Within HSE03, a sheet of BN (Fmm2) (2 layers) is found to have a VBM depth below vacuum of 6.41 eV.
Within HSE06@PBE, the (10-10) surface of wurtzite ZnO (P63mc) (11.2 Å film) is found to have a calculated smallest direct gap of 2.554 eV. Experimentally, bulk ZnO (wurtzite, P63mc) has a band gap of 3.37 eV.
Within DFT (PBEsol), the (10-10) surface of Sc2GaN3 (P-3m1) (8.1 Å film) is found to have a γ_surf of 2.87 J m-2.
rutile O2Sn(001) (slab thickness = 6.4 Å) was studied in DFT (PBEsol), where its nearest-neighbor distance averaged over all atoms equals 1.983 Å, its slab thickness d between the centres of the outermost atoms equals 5.104 Å and its shortest interatomic distance equals 1.964 Å.
Within DFT (PBE), YNi4B (P6/mmm) (remark: doubtful: it includes the strain energy of another functional's geometry) is found to have a formation energy from the elements of -0.47 eV per atom.
rhombohedral HgSeTeZn(11-20) (#160) (slab thickness = 6.5 Å) was studied in DFT (PBEsol), where its E_vac − E_CBM equals 4.27 eV.
orthorhombic ordered W0.5Mo0.5S2 (#59) was studied in HSE06@PBE, where its calculated band-gap energy equals 1.30 eV. Experiment gives W0.5Mo0.5S2 (alloy, P63/mmc) a band gap of 1.4 eV (photoluminescence at ambient conditions).
NbPO5 (P4/nmm) was studied in LAK, where its reciprocal of the direction-averaged inverse hole effective mass equals 2.017 mₑ.
Within PET-OMat-S (machine-learned potential), the (100) surface plane of tetragonal sodium iron arsenide (NaFeAs) (#129) (slab thickness = 3.9 Å) is found to have a γ_surf of 0.65 J m-2.
ScInN2 (P4/mmm) was studied in DFT-LDA, where its mean atomic volume equals 11.7 Å³/atom.
Within r2SCAN meta-GGA, Ge_As (site 3 of 3) in triclinic As3Ga6NPSb (#1) (1 of 12 replaced) (remark: doubtful: it includes the strain energy of another functional's geometry) is found to have a substitutional energy of 1.18 eV.
Within DFT-LDA, tetragonal ordered CdTe0.5Se0.5 (#115) is found to have a calculated band-gap energy of 0.47 eV.